Simulation summary

Task: estimate the WC result for MoCo in R-3m (remark: not the ground state).
Answer: D(E) averaged from about 0.2 eV below to about 0.2 eV above EF 1.266 states/eV per atom, average vF 4.079 10⁵ m/s, degree of spin polarisation around EF -6.53 % and highest spin magnetic moment among all atomic sites 0.681 Bohr magnetons

Task: estimate the HSE06 hybrid DFT result for MgSc2Rh in P4/mmm.
Answer: volume per atom 19.8 Å³ per atom

Task: estimate the HSE06 hybrid DFT result for La1 O8 Ru1 Sr3 Zn1 in Amm2 (+1.6% (100) biaxial strain, out-of-plane dimension fixed).
Answer: total magnetic moment per atom 0.21 Bohr magnetons per atom

Task: estimate the GFN1-xTB (tight binding) result for MoSe2 in P-6m2 (at 1.5 GPa) (remark: doubtful: it relaxed to a cell whose proportions differ from the given one's by over 8%).
Answer: volume per atom 21.1 Å³ per atom

Q: What does r2SCAN meta-GGA give for Ba1 Ga2 Hg1 Pt1 in I-4m2?
A: The ΔHf is -0.55 eV per atom.

Q: What does HSE06+D3 give for Pb1 Te2 Zn1 in R3m (+2% (0001) biaxial strain, out-of-plane dimension fixed)?
A: The computed energy gap is 0.97 eV.

Task: estimate the DFT (PBEsol) result for B2 O7 Pb2 Si1 in P-42_1m (in the unit cell of Ca2B2SiO7).
Answer: effective mass of electrons 0.34 m₀

Q: What does HSE06+D3 give for zirconium trisulfide (ZrS3) in Cmcm (at p = 4.5 GPa)?
A: The computed energy gap is 1.58 eV.
Experiment gives ZrS3 (P21/m) at ambient pressure a band gap of 2.0 eV (roughly, at an unstated temperature).